Computed values

At the GGA-PBE level, NiAs-type manganese monoarsenide shows a volume of 16.0 Å³/atom. In experiments on MnAs (Pnma), the volume is 16.73 Å³/atom (diffraction).
At the GGA-PBEsol level, InGaZnO₄ (indium gallium zinc oxide) (space group R3m) ((0001) biaxial strain, ε = +1%) shows an energy relative to the unstrained cell of 1.743 meV/atom and a mean in-plane stress, positive in tension of 2.531 GPa.
According to GGA-PBE, Ba₂FeSnO₆ (space group Cmmm) (remark: doubtful) has a spin polarisation near the Fermi level of -7.87 %.
According to GGA-PBEsol, WCrCN (space group I-4m2) has a formation energy of -0.10 eV/atom.
According to LDA, HfN (hafnium(III) nitride) (space group F-43m) (under 5 GPa) has a density of states within about 0.2 eV of the Fermi level of 0.311 states/eV per atom.
According to GGA-PBEsol, InGa₃Al₂P₂As₄ (space group P1) (P1 ordering, 43% unlike pairs) has a formation energy of -0.35 eV/atom.
According to PET-OMat-S (machine-learned potential), wurtzite CdTe (space group P63mc) has a bulk modulus of 32 GPa. In the lab, CdTe (cubic, F-43m) shows a bulk modulus of 42.4 GPa (298 K).
According to PBE+D3(BJ), Bi₂Te₂S (space group R-3m) ((0001) biaxial strain, ε = -0.8%) (remark: doubtful: the gap is so narrow that the bands may be crossed or inverted) has a calculated band gap of 0.14 eV. Experiment gives unstrained Bi2Te2S (R-3m) a band gap of 0.22 eV (polycrystal, from the Seebeck coefficient against temperature).
At the CHGNet 0.3.0 (machine-learned potential) level, tetragonal barium metatitanate shows a volume of 13.5 Å³/atom. Experiment gives BaTiO3 (P4mm) a volume of 12.86 Å³/atom (diffraction).
According to r²SCAN, a freestanding sheet of InGaSSe (uniaxial strain εyy = +4.8%, y in-plane and ⊥ shortest lattice vector) has a calculated band gap of 1.53 eV.
According to MACE-MPA-0 (machine-learned potential), BaSrZrTiO₆ (space group F-43m) has a volume of 13.8 Å³/atom.
At the GGA-PBE level, simple cubic elemental tin (initial space group R-3m) shows a density of states within about 0.4 eV of the Fermi level of 0.582 states/eV per atom.
According to GGA-PBE, LiCl (space group P63mc) has a volume of 20.9 Å³/atom. Experiment gives LiCl (Fm-3m) a volume of 17.00 Å³/atom (diffraction).
According to GGA-PBE, a freestanding sheet of Sn₂TeSSe₂ (+0.75% equibiaxial in-plane strain) has a mean distance to the nearest neighbour of 2.730 Å, a height between the outermost atoms of 3.483 Å, a shortest distance from Se to its first shell of neighbours of 2.738 Å and a longest distance from Se to its first shell of neighbours of 2.779 Å.
At the SevenNet-0 (machine-learned potential) level, MoTeC2Se2 (space group P2/m) (remark: doubtful: it relaxed to a cell whose proportions differ from the given one's by over 8%) shows a lowest optical phonon at the zone centre (negative if imaginary) of -285.1 cm⁻¹.
According to PET-OMAD-S (machine-learned potential), AlScN2 (space group C2/m) has a formation energy of -1.63 eV/atom.
According to GGA-PBE, AgCdVO₄ (space group Pnma) (remark: doubtful) has a hole mass (harmonic mean over directions) of 3.052 m_e.
At the SevenNet-0 (machine-learned potential) level, LuKTe₂ (space group I4/mcm) shows a volume of 37.5 Å³/atom.
According to r²SCAN, In₆PAs₂Sb₃ (space group P3m1) (remark: without LO-TO splitting) has a highest zone-center phonon of 302 cm-1.
According to HSE06@PBE, perovskite cadmium metastannate has a calculated band gap of 2.49 eV. Experimentally, it has a band gap of 3.0 eV (powder).
At the MACE-MPA-0 (machine-learned potential) level, Ge₃Si₅ (space group Cmm2) (-0.8% [010] uniaxial strain) shows a lowest optical phonon at the zone centre (negative if imaginary) of 105.4 cm⁻¹.
At the GGA-PBEsol level, Ta₅NbN₆ (space group P-6) shows a lattice constant a of 5.186 Å, a lattice constant c of 5.794 Å, a density of 13.31 g/cm³, a mean distance to the nearest neighbour of 2.076 Å, a shortest distance from N to its first shell of neighbours of 2.037 Å and a longest distance from N to its first shell of neighbours of 2.163 Å.
At the WC level, Ti₃Co₃Ge₂Si (space group P-6) shows a calculated band gap of 0.00 eV.
According to r²SCAN, YCd3 (space group Fm-3m) (at 1 GPa) has a lattice constant a of 7.096 Å, a density of 7.923 g/cm³, a mean distance to the nearest neighbour of 3.073 Å, a shortest distance from Y to its first shell of neighbours of 3.073 Å, a longest distance from Y to its first shell of neighbours of 3.073 Å and a change in volume of -1.454 %. Experiment gives YCd3 (Fm-3m) at ambient pressure a = 7.412 Å (diffraction).
At the LDA level, Sc2InGaN4 (space group Pmm2) (+1% biaxial strain in the (001) plane, other dimensions held) shows an electron effective mass of 0.36 m_e.
According to GGA-PBE, NaAg4Br5 (space group C2/m) (+1.6% biaxial strain in the (001) plane) has an electron effective mass of 0.22 m_e.
According to SevenNet-0 (machine-learned potential), LiCdF₃ (space group Pm-3m) has a shear modulus (Hill average) of 14.13 GPa, a Young's modulus (Hill average) of 39.20 GPa, an elastic constant C11 of 111.5 GPa, an elastic constant C12 of 31.26 GPa and an elastic constant C44 of 5.75 GPa.
According to GGA-PBEsol, MnNiB₂P₂ (space group Pm) ((010) biaxial strain, ε = +1.2%) has a volume of 10.7 Å³/atom.
At the GGA-PBEsol level, TaSi₃C₄ (space group P3m1) (+0.8% [11-20] uniaxial strain) shows a density of states within about 0.4 eV of the Fermi level of 0.156 states/eV per atom, an energy relative to the unstrained cell of 0.728 meV/atom and a uniaxial stress, positive in tension of 2.993 GPa.
According to GGA-PBE, DyNi₉Si₂ (space group I4₁/amd) has a lattice constant a of 9.749 Å and a lattice constant c of 6.148 Å.
At the r²SCAN+rVV10 level, NbPtS₂Se₂ (space group C2/m) shows a density of states within about 0.2 eV of the Fermi level of 0.567 states/eV per atom.
At the r²SCAN level, a sheet of PbO (+1% uniaxial strain along a shortest lattice vector) (remark: without LO-TO splitting) shows a highest zone-center phonon of 539 cm-1.